DFT results

We ran TPSS on Y2MgP2Br2 [No. 160] and found that its harmonic mean of the directional hole effective masses is 1.702 m₀.

We ran DFT (PBEsol) on Sc2ZnSnO6 [No. 187] and found that its harmonic mean of the directional hole effective masses is 6.475 m₀.

We ran DFT (PBE) on Hf2Zr3O10 [No. 139] (+2% (001) biaxial strain) and found that its harmonic mean of the directional hole effective masses is 0.710 m₀.

We ran DFT (PBE) on cubic potassium tantalate (remark: doubtful) and found that its harmonic mean of the directional hole effective masses is 1.519 m₀.

When CdMgTe2 [No. 156] (-0.8% (0001) biaxial strain) is calculated with PBE+D3(BJ), the harmonic mean of the directional hole effective masses is 0.307 m₀, the E(ε) − E(0) is 1.003 meV per atom and the direction-averaged in-plane stress σip (positive for tension) is -0.535 GPa.

We ran DFT (PBE) on HgBe4Te5 [No. 82] and found that its harmonic mean of the directional hole effective masses is 0.272 m₀.

When zinc-blende aluminum phosphide [No. 216] (+1.6% biaxial (111) strain at constant perpendicular cell length) is calculated with DFT (PBEsol), the harmonic mean of the directional hole effective masses is 0.340 m₀, the E(ε) − E(0) is 6.745 meV per atom and the direction-averaged in-plane stress σip (positive for tension) is 3.190 GPa.

We ran r2SCAN meta-GGA on calcite lutetium borate (+1% (0001) biaxial strain) and found that its harmonic mean of the directional hole effective masses is 1.345 m₀, its E(ε) − E(0) is 1.680 meV per atom and its direction-averaged in-plane stress σip (positive for tension) is 2.865 GPa.

When Hf2GeSiO8 [No. 82] (-3% axial strain in the [100] direction) is calculated with DFT (PBEsol), the harmonic mean of the directional hole effective masses is 1.284 m₀, the E(ε) − E(0) is 8.937 meV per atom and the uniaxial stress σ (positive in tension) is -9.299 GPa.

We ran PBE+D4 on In2TeSe [No. 8] (-2.4% axial strain in the [100] direction) and found that its harmonic mean of the directional hole effective masses is 0.118 m₀, its E(ε) − E(0) is 2.824 meV per atom and its uniaxial stress σ (positive in tension) is -1.163 GPa.

When Ga6P5As [C222] is calculated with SCAN, the harmonic mean of the directional hole effective masses is 0.206 m₀.

We ran r2SCAN meta-GGA on K3Ta2NbO9 [No. 123] (applied [100]–[001] shear of +6.75%) (remark: doubtful) and found that its harmonic mean of the directional hole effective masses is 1.461 m₀.

When SnWO5 [No. 6] (+2.4% axial strain in the [001] direction) is calculated with DFT (PBEsol) (remark: doubtful: the gap is so narrow that the bands may be inverted), the harmonic mean of the directional hole effective masses is 2.165 m₀.

When unstrained ZnSe (phase not stated) is measured, the hole mass is 0.6 m_e (300 K, zincblende and wurtzite not distinguished). When ZnSe [R3m] (on the lattice of ZnS) is calculated with DFT (PBEsol), the harmonic mean of the directional hole effective masses is 0.273 m₀.

When AlB5P6 [No. 8] (-1.6% axial strain in the [100] direction) is calculated with GFN1-xTB (tight binding), the harmonic mean of the directional hole effective masses is 0.234 m₀, the E(ε) − E(0) is 2.569 meV per atom and the uniaxial stress σ (positive in tension) is -3.831 GPa.

We ran DFT (PBE) on LaGaSc2O6 [R3] (-3.6% biaxial strain in the (10-10) plane, other dimensions held) and found that its harmonic mean of the directional hole effective masses is 1.721 m₀ and its direction-averaged in-plane stress σip (positive for tension) is -14.03 GPa.

We ran r2SCAN meta-GGA on MgGeO3 [R32] (-1.6% biaxial strain in the (11-20) plane) (remark: doubtful) and found that its harmonic mean of the directional hole effective masses is 2.407 m₀.

Measurements on unstrained TiO2 (anatase, I41/amd) find a hole mass of 0.8 m_e (298 K). When titanium dioxide [No. 225] (lattice fixed to that of ZrO2) is calculated with PBE+U, the harmonic mean of the directional hole effective masses is 0.604 m₀.

When GeSiN2O [No. 9] (uniaxial strain ∥ [010]: +2%, transverse dimensions constant) is calculated with DFT (PBEsol) (remark: doubtful), the harmonic mean of the directional hole effective masses is 4.074 m₀.

We ran DFT (PBE) on MgCd2ZnSe4 [No. 82] (+1.2% (001) biaxial strain) and found that its harmonic mean of the directional hole effective masses is 0.261 m₀, its E(ε) − E(0) is 0.977 meV per atom and its direction-averaged in-plane stress σip (positive for tension) is 0.549 GPa.

When Cd3ZnSe4 [No. 8] (+1% (010) biaxial strain) is calculated with GLLB-SC, the harmonic mean of the directional hole effective masses is 0.282 m₀.

We ran DFT (PBE) on SrI2 [Fm-3m] (+1.5% biaxial strain in the (001) plane) and found that its harmonic mean of the directional hole effective masses is 0.631 m₀, its E(ε) − E(0) is 2.245 meV per atom and its direction-averaged in-plane stress σip (positive for tension) is 0.765 GPa.

We ran mBJ on BaCu2O2 [I41/amd] (-3% biaxial strain in the (100) plane) and found that its harmonic mean of the directional hole effective masses is 1.068 m₀.

We ran DFT (PBE) on LuHf2NbO8 [No. 35] and found that its harmonic mean of the directional hole effective masses is 2.453 m₀.

We ran DFT (PBEsol) on an atomically thin sheet of In8Te2Se5S (in-plane uniaxial ε = +1.5%, ⊥ shortest lattice translation) and found that its harmonic mean of the directional hole effective masses is 0.266 m₀, its E(ε) − E(0) is 1.138 meV per atom and its uniaxial stress (tension positive) is 0.704 N/m.

We ran DFT (PBEsol) on Sr2PbZrO6 [No. 225] (remark: doubtful) and found that its harmonic mean of the directional hole effective masses is 1.247 m₀.

Experimentally, AlCuO2 (delafossite 3R, R-3m) at ambient pressure has a hole mass of 0.9 m_e (single crystal, in the basal plane, 300 K, ARPES). We ran DFT (PBE) on 2H-AlCuO2 [No. 194] (at 3 gigapascals) (remark: doubtful) and found that its harmonic mean of the directional hole effective masses is 5.237 m₀.

We ran DFT (PBEsol) on AgMgBO3 [C2/c] (on the lattice of NaMgBO3) (remark: doubtful) and found that its harmonic mean of the directional hole effective masses is 1.283 m₀.

We ran WC on Mg7SeSTe5 [No. 8] (remark: doubtful) and found that its harmonic mean of the directional hole effective masses is 0.742 m₀.

When Zr3TiO8 [No. 38] (uniaxial strain ∥ [100]: -1.5%, transverse dimensions constant) is calculated with DFT (PBE) (remark: doubtful), the harmonic mean of the directional hole effective masses is 1.708 m₀.

We ran DFT (PBEsol) on Mg2SSe [R3m] and found that its harmonic mean of the directional hole effective masses is 0.565 m₀.

We ran DFT (PBEsol) on lanthanum zinc titanate [No. 148] (remark: doubtful) and found that its harmonic mean of the directional hole effective masses is 0.959 m₀.